Calculated properties

| Crystal | Space group | System | Functional | Remark | Result | measured |
|---|---|---|---|---|---|---|
| nitronium nitrate (nitrogen(V) oxide) | - | - | rev-vdW-DF2 | - | volume 11.6 Å³ per atom | volume 11.89 Å³/atom (diffraction) |
| FeS2I | C2/m | +4.5% biaxial strain parallel to (001), zero out-of-plane strain | PBEsol+DMFT | - | largest lasting moment of a d shell in the paramagnet 0.875 μB; largest instantaneous moment of a d shell 1.785 μB; mass enhancement of the quasiparticles 1.882 | - |
| cesium chromium bromide Cs2CrBr6 | Fm-3m | uniaxial strain ε = +3% along [110] | HSE | - | largest spin moment on one atom 3.051 μB | - |
| intermetallic Nb5V2 | I4/mmm | -3.6% isotropic strain within the (001) plane | r²SCAN | - | volume 16.2 Å³ per atom | - |
| intermetallic Ag9Cu | Pmmm | - | r2SCAN+SOC | - | energy of formation 0.04 eV per atom | - |
| scandium zirconium nitride Sc8ZrN6 | R-3 | at a pressure of 3 GPa | MACE-MPA-0 (machine-learned potential) | - | volume 14.0 Å³ per atom | - |
| intermetallic MnOs6Ga | P-6m2 | in the unit cell of MnNi6Ga | WC | - | density of states within about 0.2 eV of the Fermi level 0.804 states/eV per atom | - |
| intermetallic La4Ag2MgGa | R-3m | - | GGA-PBEsol | - | energy of formation -0.26 eV per atom | - |
| post-perovskite magnesium metagermanate | - | -1% isotropic strain within the (100) plane | PET-OMAD-S (machine-learned potential) | - | energy relative to the unstrained cell 2.547 meV/atom; mean in-plane stress, positive in tension -4.640 GPa | - |
| C13H10N4O5 | C2 | at a pressure of 1.5 GPa | optB86b-vdW | - | theoretical smallest direct gap 1.771 eV | - |
| Mg3Sn4GeO8 | Pm | - | HSE | - | theoretical band gap 1.23 eV | - |
| beryllium gallium telluride BeGa2Te4 | I-4 | +2% isotropic strain within the (001) plane | HSE | doubtful | mean electron mass 0.46 electron masses | - |
| FeCo2Ir2ZnGa2 | Imma | - | r²SCAN | - | volume 12.7 Å³ per atom | - |
| Cd2Al2Se3Te2 | P-3m1 | - | r2SCAN+D3(BJ) | - | volume 27.1 Å³ per atom | - |
| NaLiV2Se3S | C2/m | -1.5% isotropic strain within the (001) plane | r2SCAN+D3(BJ) | - | hole mass (harmonic mean over directions) 1.119 m_e; energy relative to the unstrained cell 4.099 meV/atom; mean in-plane stress, positive in tension -2.668 GPa | - |
| HgGeS | Pmn21 | - | PET-OMAD-S (machine-learned potential) | without LO-TO splitting | top optical phonon 271 cm⁻¹ | - |
| GaAl4B3As8 | Cm | - | GGA-PBEsol | - | mean electron mass 0.14 electron masses | - |
| hcp Y | P63/mmc | - | GGA-PBEsol | - | density of states within about 0.4 eV of the Fermi level 1.666 states/eV per atom | - |
| SrIr2P2 | I4/mmm | +3% uniaxial strain along [110] | HSE | - | density of states within about 0.2 eV of the Fermi level 0.329 states/eV per atom; energy relative to the unstrained cell 14.87 meV/atom; uniaxial stress, positive in tension 8.296 GPa | - |
| intermetallic Co2Ni3 | Immm | in the unit cell of Rh2Ni3 | r²SCAN | doubtful | net moment 1.22 μB per atom | - |
| intermetallic HfAu5Zn4 | P4/mmm | +2% biaxial strain parallel to (001), zero out-of-plane strain | r²SCAN | - | mean distance to the nearest neighbour 2.791 Å; shortest distance from Zn to its first shell of neighbours 2.767 Å; longest distance from Zn to its first shell of neighbours 2.802 Å | - |
| carbon ditelluride | Ibam | C2/c symmetry prior to optimization | r2SCAN0 | - | theoretical smallest direct gap 1.489 eV | - |
| intermetallic MoRu6Co3 | P3m1 | +3% biaxial strain parallel to (10-10), zero out-of-plane strain | r²SCAN | - | mean distance to the nearest neighbour 2.609 Å; shortest distance from Ru to its first shell of neighbours 2.617 Å; longest distance from Ru to its first shell of neighbours 2.766 Å | - |
| SrCaMgPAs | Cmc21 | - | PET-OMAD-S+D3(BJ) (machine-learned potential) | - | bulk modulus 47 GPa | - |